crystal; space group; experimental value; functional; remark; formation energy [eV/atom]
PdK2Se10; Pbam; -; revTPSS; -; -0.41
In2Zn2S5; R3m; -; rVV10; -; -0.65
rock-salt LiCl; -; formation enthalpy -408.5 kJ/mol (compiled standard enthalpy); SCAN; -; -2.10
V2CuS4; Fd-3m; -; revPBE; -; -0.71
chalcopyrite ZnGeAs2; -; formation enthalpy -73.2 kJ/mol; HSE06 hybrid DFT; -; -0.23
CrB-type ScSi; -; -; DFT (PBE); -; -0.84
Pb3Bi(PO4)3; Cc; -; vdW-DF3-opt2; -; -2.03
α-MoO3; Pnma; formation enthalpy -180.3 kcal/mol (orthorhombic MoO3 type, 298 K); MS2; -; -1.90
rock-salt BaSe; -; formation enthalpy -89 kcal/mol (298.15 K); BLYP; -; -2.18
SrSn2Se4; Fdd2; -; LAK; it relaxed far from the starting structure; -0.91
Na2MnGe2Se6; I4/mcm; -; r2SCAN meta-GGA; -; -0.76
T′-Nd2CuO4; I4/mmm; -; PBE+D3; -; -2.59
Mn2BaAs2; I4/mmm; -; BLYP; -; -0.67
beta-CdTeO3; Pnma; CdTeO3 (amorphous): formation enthalpy -618 kJ/mol, or -1.28 eV/atom; DFT (PBEsol); -; -1.14
ThCr2Si2-type Pd2LaAs2; -; -; vdW-DF2; -; -0.74
C-type Y2O3; -; formation enthalpy -3.95 eV/atom (cubic, 298 K); BLYP; -; -3.77